Calculated properties

1. K2NiF4-type Ca₂GeO₄ (I4/mmm, No. 139): DFT (r2SCAN) bulk modulus B 155 GPa
2. SrCu₂O₃ (Cmmm, No. 65): r2SCAN+U magnetic moment 0.00 μ_B/atom
3. half-Heusler VCoSb: DFT (r2SCAN) volumetric mass density 7.84 g/cm3, decomposition energy (negative if stable) 53 meV/atom, atomisation energy per atom 4.16 eV/atom, total DOS at the Fermi energy 0.96 per eV per atom
4. ScMnPt₂ (P4/mmm, No. 123): DFT (r2SCAN) volumetric mass density 12.77 g/cm3, decomposition energy (negative if stable) -8 meV/atom, atomisation energy per atom 5.70 eV/atom, total DOS at the Fermi energy 0.30 per eV per atom
5. Mn₅Co₆Ge (Immm, No. 71): DFT (r2SCAN) maximum local magnetic moment 3.09 μB, net magnetization 1.78 T, magnitude of the spin polarization at the Fermi level 99 %, ferromagnetic stabilization energy relative to the lowest competing magnetic order 50 meV per magnetic atom
6. SrAl₂Sb₂O₇ (R32, No. 155): DFT (r2SCAN) volume 16.1 Å³ per atom
7. Mn₂SbO₂(AsO₄) (Pnma, No. 62): hybrid DFT (HSE06) volume 14.0 Å³ per atom
8. MnP-type NiGe, (210) surface, spin-restricted: DFT (r2SCAN) specific surface energy 1.44 J/m²
9. orthorhombic BaF2 (Pnma): DFT (r2SCAN) magnetic moment 0.00 μ_B/atom
10. HfTe₅ (Cmcm, No. 63): vdW-DF3-opt2 volumetric mass density 6.84 g/cm3, decomposition energy (negative if stable) -1 meV/atom, total DOS at the Fermi energy 0.08 per eV per atom; vs experiment: density 6.858 g/cm³ (X-ray lattice constants)
11. Ba3NiO4 (R-3), (0001) surface: r2SCAN+U (remark: may be polar) specific surface energy 0.77 J/m²
12. Ge₃SbTe₆ (P2₁/m, No. 11): r2SCAN+D4 volumetric mass density 6.01 g/cm3, decomposition energy (negative if stable) 102 meV/atom, total DOS at the Fermi energy 0.24 per eV per atom
13. rhombohedral BiAlO3 (R3c): G0W0 with spin-orbit coupling computed energy band gap 3.90 eV
14. TbRh₂Ge₂ (I4/mmm, No. 139), (001) surface: DFT (r2SCAN) work function 2.66 eV
15. K2NaInSb2 (Cmce): r2SCAN+rVV10 volume 33.3 Å³ per atom
16. Cr₂Rh₃ (Cmcm, No. 63): DFT (r2SCAN) formation enthalpy -0.11 eV/atom
17. MgZn₃Te₄ (I4̄2m, No. 121): G₀W₀@HSE06 lowest direct QP gap from one-shot GW starting from HSE06 2.99 eV, Eg^dir − Eg (HSE06+G0W0) 0.00 eV; vs experiment: MgZn3Te4 (alloy, F-43m): band gap 2.4 eV (UV-vis-NIR transmittance)
18. Li₂SnS₃ (C2/c, No. 15): r2SCAN+rVV10 volume 18.0 Å³ per atom; vs experiment: volume 18.06 Å³/atom (296 K, diffraction)
19. Gd2S3-type Sc₂O₃: diffusion Monte Carlo on cohesion (with LDA's fixed nodes) DMC atomization energy per atom 6.86 eV/atom; vs experiment: Sc2O3 (Ia-3): cohesive energy 7.07 eV per atom (heats of formation)
20. TiMnPt2 (I4/mmm), (102) surface: DFT (r2SCAN) work function 3.85 eV
21. AuInI4 (P21/m): r2SCAN+rVV10 (remark: the crystal is unstable) ΔE_rxn for decomposition yielding solid iodine -0.29 eV per I atom
22. KMo₃Se₃ (P6₃/m, No. 176): DFT (r2SCAN) bulk modulus B 35 GPa
23. Ta2N (P-31m): DFT (r2SCAN) formation enthalpy -1.03 eV/atom; vs experiment: formation enthalpy -270.7 kJ/mol (298.15 K, combustion bomb calorimetry)
24. As₄S₅ (P2₁/m, No. 11): r2SCAN+rVV10 volume 25.2 Å³ per atom; vs experiment: volume 25.16 Å³/atom (diffraction)
25. Fe₄Ni (Fmmm, No. 69), (001) surface: DFT (r2SCAN) specific surface energy 2.41 J/m²
26. InSbSe2 (R-3m): r2SCAN+rVV10 shear modulus G 24 GPa, elastic modulus 61 GPa
27. Hf2Co (Fd-3m): DFT (r2SCAN) bulk modulus B 142 GPa
28. MgV2O2F6 (P1): r2SCAN+U shear modulus G 26 GPa, elastic modulus 64 GPa
29. TbMoB₄ (Pbam, No. 55): DFT (r2SCAN) (remark: 4f levels left out) computed energy band gap 0.28 eV
30. Hf5CuBi3 (P63/mcm), (11-20) surface: DFT (r2SCAN) specific surface energy 1.11 J/m²
31. V₃Mn₄Al (Pmmm, No. 47): PBEsol+DMFT at 600 K with a fixed double counting, paramagnetic PM-state E_gap (DMFT) 0.0 eV, m*/m_band (DMFT) 1.83, Sommerfeld parameter γ per f.u. in dynamical mean-field theory (DMFT) 38.8 mJ/(mol K²), instantaneous on-site magnetic moment m_inst (DMFT) 2.219 μB, long-time local moment from DMFT 1.02 μB
32. K₃NS₂O₆·H₂O (P1̄, No. 2): hybrid DFT (HSE06) computed energy band gap 6.55 eV